Computed values

YCBr (C2/m, No. 12); DFT (PBE); theoretical density: 4.16 g/cm³; energy above the lowest-energy combination of other phases: 2 meV/atom; E_coh per atom: 5.58 eV atom⁻¹; D(EF): 0.29 per eV per atom
caesium hydride (Pm-3m, No. 221); r2SCAN+rVV10; cell volume per atom: 26.6 Å³/atom [experimental value: CsH (Fm-3m): volume 32.40 Å³/atom (diffraction)]
KBa4Nb3S12 (P-1); r2SCAN+rVV10; cell volume per atom: 31.0 Å³/atom
NaLiY2F8 (Cmcm); r2SCAN+rVV10; theoretical density: 3.99 g/cm³; energy above the lowest-energy combination of other phases: 22 meV/atom; E_coh per atom: 5.60 eV atom⁻¹
NaCa3Ag2Sb3 (Amm2); a calculation of effective masses (r2SCAN on HSE06's structure, without spin-orbit coupling); ⟨mh*⟩: 0.21 mₑ; electron DOS mass: 0.22 mₑ; minimum directional electron effective mass: 0.17 mₑ; m*e along the heaviest axis: 0.46 mₑ; vertical energy gap from the conduction band edge to the next band up: 0.45 eV; density of states effective mass of holes mdh: 0.29 mₑ
Sc2NiGa (Fm-3m, No. 225); r2SCAN meta-GGA; theoretical density: 5.26 g/cm³; energy above the lowest-energy combination of other phases: 52 meV/atom; E_coh per atom: 4.44 eV atom⁻¹; D(EF): 0.57 per eV per atom
MgNiZnAl (F-43m); r2SCAN meta-GGA; theoretical density: 5.23 g/cm³; energy above the lowest-energy combination of other phases: 249 meV/atom; E_coh per atom: 3.01 eV atom⁻¹; D(EF): 0.25 per eV per atom
ZrTa3P4 (P-6m2, No. 187); r2SCAN meta-GGA; cell volume per atom: 16.5 Å³/atom
Ba2PtTe (R-3m, No. 166); r2SCAN+rVV10; total magnetic moment per atom: 0.00 μB/atom
KCuHfSe3 (Cmcm, No. 63); r2SCAN+rVV10 with independent particles and HSE06's gap; high-frequency dielectric constant ε∞ in the independent-particle approximation: 7.84; spread in the absorption edge across light polarizations: 1.02 eV; photovoltaic efficiency limit for an absorber thickness of 500 nm: 29.3 %; abs. coeff. (589 nm): 3.83 per μm
calcite LuBO3 (R-3c); HSE06 hybrid DFT; computed direct band gap: 7.28 eV; theoretical density: 6.83 g/cm³; energy above the lowest-energy combination of other phases: 18 meV/atom [experimental value: LuBO3 (phase not stated): density 6.9 g/cm³]
ScZr3Ni2 (Pmc2_1, No. 26); r2SCAN meta-GGA; theoretical density: 6.42 g/cm³; E_coh per atom: 5.39 eV atom⁻¹; D(EF): 0.528 per eV per atom